Calculated properties

- hexagonal YNi2Al3 [P6/mmm, #191], Si substitutional on Al (site 1 of 2), substitution level 1/18: GGA-PBEsol energy of substitution -0.20 eV
- tetragonal La9AlSn2 [P4/mmm, #123], As substitutional on Sn, substitution level 1/4: vdW-DF3-opt1 (remark: doubtful: it includes the strain energy of another functional's geometry) energy of substitution -0.32 eV
- RbBaBr3 [Pmmn], (100) surface, 4.9 Å film: HSE electron affinity (EA) 2.08 eV
- α-ruthenium(III) iodide [R-3, #148], ultrathin sheet, 5-layer-thick film: DFT-LDA electronic DOS in a window of about ±0.2 eV centered on the Fermi energy 1.132 states/eV per atom
- Pt5Se7Te3 [Cm], sheet, 2 layers: DFT-LDA (remark: doubtful) electron work function 5.22 eV
- tetragonal Hf2MnB2 [P4/mbm, #127], Cu substitutional on Mn, substitution level 1/6: HSE electronic DOS in a window of about ±0.4 eV centered on the Fermi energy 0.281 states/eV per atom
- IrO2 [P42/mnm], (101) surface, 7.7 Å film: DFT-LDA calculated energy band gap 0.00 eV; vs lab value: bulk IrO2 (rutile, P42/mnm): band gap = 0 eV (metallic, no gap)
- monoclinic Pt4Ag [C2/m, #12], (001) face, 12.0 Å thick film: GGA-PBEsol electronic DOS in a window of about ±0.2 eV centered on the Fermi energy 1.508 states/eV per atom
- orthorhombic Pd3Pt2Ag3 [Amm2, #38]: vdW-DF-cx electronic DOS in a window of about ±0.4 eV centered on the Fermi energy 0.828 states/eV per atom
- NpPd2Ge2 [I4/mmm], (100) surface, 8.2 Å film: r²SCAN calculated energy band gap 0.00 eV
- rhombohedral Pd2AuBi4 [R-3m, #166], (10-11) face, 11.8 Å thick film: HISS calculated energy band gap 0.00 eV
- tetragonal TaMoC2 [P4/mmm, #123]: r²SCAN electronic DOS in a window of about ±0.4 eV centered on the Fermi energy 0.471 states/eV per atom
- monoclinic PdPtAg2O4 [P2/m, #10]: GGA-PBEsol GH 35.40 GPa, Hill-averaged Young's modulus 97.94 GPa, highest zone-center phonon frequency of the computed cell 633.2 cm^-1, formation energy referenced to the P2/m phases of PdAgO2 and PtAgO2 12.63 meV atom⁻¹, Poisson's ratio (Hill) 0.384, longitudinal sound speed in the polycrystalline material 4.515 km/s
- ScAgSnS4 [Imma]: SOGGA11 ΔHf -0.83 eV/atom
- monoclinic BaSrRhO3 [C2/m, #12], (100) face, 19.6 Å thick film: r²SCAN specific surface energy 0.62 J/m2
- rhombohedral VTi3C3N [R3m, #160], neutral C antisite on the N site, 32-atom supercell, elemental reference states: PET-OMat-S (machine-learned potential) ΔEf 1.84 eV
- orthorhombic Au2HgGeS4 [Pmn21, #31]: PBEsol+D3 (remark: doubtful: it includes the strain energy of another functional's geometry) ΔHf -0.14 eV/atom
- BaSr3Cu2O6 [C2]: GGA-PBEsol (remark: doubtful: it relaxed to a cell whose proportions differ from the given one's by over 8%) volume 14.9 A^3/atom
- ferroelectric lithium tantalate, Ba substitutional on Ta, substitution level 1/8: DD-RSH-CAM (remark: doubtful) calculated largest spacing between adjacent energy levels near the Fermi level 4.021 eV; vs lab value: undoped LiTaO3 (R3c): band gap = 4.64 eV (optical absorption edge)
- Hf3CrAl2C2 [P3m1]: PBEsol+DMFT highest long-lived on-site d-electron moment in the paramagnetic (PM) phase 1.151 μB, max. d-shell μ_inst 2.296 μB
- tetragonal Pb2CdSSe2 [I4mm, #107], (100) face, 8.4 Å thick film: GGA-PBEsol electron affinity (EA) 3.88 eV
- monoclinic BiAs3S6 [P21/m, #11], Te substitutional on S (site 1 of 6), substitution level 1/24: r2SCAN+rVV10 (remark: doubtful: it includes the strain energy of another functional's geometry) energy of substitution 0.22 eV
- tetragonal Ti3Ni4Bi4 [I-42m, #121]: GGA-PBEsol volume 19.2 A^3/atom
- NiAg4Al5 [Pm], In substituting for Al (site 1 of 5), 1 in 20: BEEF-vdW electronic DOS in a window of about ±0.4 eV centered on the Fermi energy 0.310 states/eV per atom